{"formula": "anti-Ruddlesden–Popper Ca₄Bi₂O", "case": "+3% biaxial strain in the (100) plane", "experiment": "unstrained Ca4Bi2O (I4/mmm): c = 16.505 Å", "xc": "HSE06", "c lattice constant [angstrom]": 17.05, "ρ [g/cm3]": 5.065, "⟨dNN⟩ [angstrom]": 2.769, "minimum first-shell distance around Ca [angstrom]": 2.338, "longest Ca bond length in the first coordination shell [angstrom]": 2.794, "εzz (z normal to the (100) plane) [%]": -1.429}
{"formula": "CSe2", "sg": "C2/c", "xc": "rVV10", "volume per atom [Å^3/atom]": 28.4}
{"formula": "Sn3HfS3Se5", "sg": "P3m1", "case": "-2% biaxial strain in the (0001) plane", "xc": "rev-vdW-DF2", "strong-absorption edge at α = 10 × 10⁴ cm⁻¹ [eV]": 1.711, "reflectance R at λ = 589 nm [%]": 39.63, "index of refraction at 589 nm": 4.043, "imaginary part of the refractive index at 589 nm": 1.165, "index of refraction at 193 nm": 1.533, "imaginary part of the refractive index at 193 nm": 2.538}
{"formula": "body-centered cubic rhodium metal", "xc": "PBEsol+DMFT", "largest screened d-shell local moment in the paramagnetic phase [μB]": 0.297, "max. instantaneous d moment [μB]": 1.337, "mass enhancement m*/m": 1.407}
{"formula": "CoPdInSb", "sg": "Pmn2₁", "xc": "r2SCAN", "average DOS within approximately ±0.2 eV of the Fermi level [states/eV per atom]": 0.445}
{"formula": "KInTe", "sg": "Cmcm", "xc": "PET-MAD-S 1.6 (machine-learned potential)", "remark": "without LO-TO splitting", "ω_max(Γ) [cm⁻¹]": 179}
{"formula": "Te₂Se", "sg": "P6₃mc", "case": "-1.5% uniaxial strain along [0001]", "xc": "HSE06+D3", "average lateral strain [%]": 0.176}
{"formula": "Rb4ZnCdPbSn", "sg": "Cm", "xc": "AM05", "remark": "doubtful: it includes the strain energy of another functional's geometry", "formation energy from the elements [eV per atom]": -0.14}
{"formula": "Li₂InGaSe₂Te₂", "sg": "C2", "xc": "rVV10", "hole effective mass mh* harmonically averaged over directions [m0]": 0.358}
{"formula": "Zr₂Pt₂GaBi", "sg": "I4̄2d", "case": "+1% biaxial strain in the (110) plane", "xc": "r2SCAN", "hole effective mass mh* harmonically averaged over directions [m0]": 0.424, "strain energy per atom [meV per atom]": 2.997, "mean in-plane normal stress in the tension-positive convention [GPa]": 2.204}
{"formula": "CdO", "sg": "Pm-3m", "experiment": "CdO (Fm-3m): volume = 12.94 Å³/atom (diffraction)", "xc": "WC", "volume per atom [Å^3/atom]": 12.0}
{"formula": "Mg₂In₃", "sg": "R3̄m", "case": "-3% biaxial strain in the (11-20) plane", "xc": "optB88-vdW", "average DOS within approximately ±0.2 eV of the Fermi level [states/eV per atom]": 0.353}